RuAu7 (Fm-3m, No. 225) was studied in r2SCAN meta-GGA, where its mean atomic volume equals 17.0 Å3/atom.

Within OFR2, Ca2Ir2In (Immm, No. 71) (remark: doubtful: it includes the strain energy of another functional's geometry) is found to have a ΔHf of -0.50 eV atom⁻¹.

Within r2SCAN meta-GGA, elpasolite Cs2NaInBr6 is found to have a bulk modulus B0 of 19 GPa.

Al6MoO12 (R-3, No. 148) was studied in HSE06 hybrid DFT, where its calculated band gap Eg equals 3.93 eV.

Within MS2, Cs2KVCl6 (Fm-3m) (remark: doubtful: it includes the strain energy of another functional's geometry) is found to have a ΔHf of -1.88 eV atom⁻¹.

NaLi2CrO4 (I-42m) (at 10 GPa) was studied in HSE06 hybrid DFT, where its net spin moment equals 0.12 μ_B/atom.

Within PBEsol+DMFT, BaMn2Ge2 (I4/mmm, No. 139) ((001) biaxial strain, ε = -1%) is found to have a largest paramagnetic-state d-shell local moment at long times of 2.441 μ_B and a largest instantaneous d-shell magnetic moment of 2.938 μ_B.

Ru5Pt3 (C2/m) was studied in SevenNet-0 (machine-learned potential), where its bulk modulus B0 equals 291 GPa.

Within r2SCAN meta-GGA, SrLi4Ge3 (P4/mmm, No. 123) is found to have a ρ of 3.315 g/cm^3, a mean nearest-neighbor separation of 2.657 Å, a cell parameter a of 4.393 Å and a mean bond length between the Li site and its 4 nearest neighbours of 2.703 Å.

Y3ScO6 (R3, No. 146) was studied in DFT (PBEsol), where its mean atomic volume equals 13.5 Å3/atom.

Within r2SCAN meta-GGA, Ni8PdAu3 (P-6m2, No. 187) (remark: doubtful: two programs disagree under PBEsol) is found to have a net spin moment of 0.51 μ_B/atom.

Sr2NiO2Br2 (I4/mmm, No. 139) ((101)-layered antiferromagnetic order) was studied in r2SCAN+D3(BJ) (remark: doubtful: it includes the strain energy of another functional's geometry), where its total energy relative to the FM-initialised calculation equals -6.06 meV per Ni atom.

Within r2SCAN meta-GGA, Ca3SeO6 (R-3, No. 148) is found to have a cell parameter a of 5.658 Å, a unit cell dimension c of 13.27 Å, a ρ of 3.999 g/cm^3 and a mean nearest-neighbor separation of 1.962 Å.

In3Ga3P2As4 (P3m1) was studied in PET-OMAD-S (machine-learned potential), where its bulk modulus B0 equals 60 GPa.

Within r2SCAN meta-GGA, CdHg3PbSe5 (Imm2, No. 44) is found to have a ΔHf of -0.36 eV atom⁻¹.

Within DFT (PBEsol), Ti4Ag3Au5 (I4mm, No. 107) (I4mm ordering, 60% unlike pairs) is found to have a ΔHf of -0.21 eV atom⁻¹.

Within DFT (PBEsol), CaRuNi3O8 (R-3m, No. 166) (fixed BaRuNi3O8 cell) is found to have a DOS within ~0.4 eV of EF of 0.694 states/eV per atom, a spin polarization P close to the Fermi level of -0.54 % and a maximum site-projected spin moment of 0.945 μ_B.

Within BEEF-vdW, ScHf2TiC4 (P2/m, No. 10) is found to have a DOS within ~0.2 eV of EF of 0.289 states/eV per atom.

Within MACE-MPA-0 (machine-learned potential), Sn6SSeTe4 (P-3m1) is found to have a ΔHf of -0.34 eV atom⁻¹.

AlB2-type TaB2 was studied in r2SCAN+rVV10, where its mean atomic volume equals 9.1 Å3/atom. Measurements on it find a volume of 8.90 Å³/atom (diffraction).

Within MACE-MPA-0 (machine-learned potential), Ta2CrFe (P4/mmm) is found to have a relative energy vs. Fm-3m ordering of -12.29 meV atom⁻¹.

Li2Ba2PBi (P-6m2, No. 187) was studied in mBJ, where its average electron effective mass equals 0.45 m_e.

rock-salt InP (Fm-3m, No. 225) was studied in DFT-LDA, where its ΔHf equals -0.04 eV atom⁻¹. Experiment gives InP (F-43m) a formation enthalpy of -75 kJ/mol (298 K, thermochemical tables).

Within HSE06 hybrid DFT, ordered Rb0.5K0.5HI2 (I422, No. 97) (I422 ordering, 33% unlike pairs) is found to have a configurational energy relative to the ordered I422 structure containing 100% unlike pairs of -0.842 meV atom⁻¹.

Within r2SCAN meta-GGA, Hf3NbCN3 (Amm2, No. 38) ((001) biaxial strain, ε = -1%) is found to have a calculated band gap Eg of 0.00 eV.

Within PBEsol+U, GdO2 (P42/mnm) is found to have a net spin moment of 2.00 μ_B/atom.

Pt3TeSe5 (R3, No. 146) was studied in rev-vdW-DF2, where its ΔHf equals -0.37 eV atom⁻¹.

Ni2Au3CuSn6 (P-31c, No. 163) was studied in DFT (PBEsol), where its ΔHf equals -0.24 eV atom⁻¹.

Within DFT (PBEsol), Sr2PtZn3Ga4 (P-4m2) (remark: without LO-TO splitting) is found to have a highest phonon wavenumber at q = 0 (without LO–TO splitting) of 206 cm⁻¹.

Within r2SCAN meta-GGA, AlAu3O6 (C2/m, No. 12) (under uniaxial strain of +1% in the [010] direction, other dimensions fixed) is found to have an energy relative to the unstrained structure of 1.025 meV atom⁻¹ and an axial stress under uniaxial loading (tensile positive) of 3.098 GPa.

Within HSE06 hybrid DFT, La2CdPtO6 (R-3, No. 148) (uniaxial strain ∥ [1-100]: -2.4%) is found to have a calculated lowest direct band-gap energy E_dir of 3.339 eV, an energy relative to the unstrained structure of 1.269 meV atom⁻¹ and an axial stress under uniaxial loading (tensile positive) of 0.145 GPa.

Nb4CrOsB4 (P4/m, No. 83) was studied in DFT (PBEsol), where its elastic stiffness constant C33 equals 413.9 GPa, its elastic stiffness constant C44 equals 227.6 GPa, its ν_VRH equals 0.243, its polycrystalline longitudinal elastic wave velocity vl equals 7.492 km s⁻¹, its shear sound speed (polycrystalline) equals 4.367 km s⁻¹ and its Debye temperature derived from elastic moduli equals 639.8 K.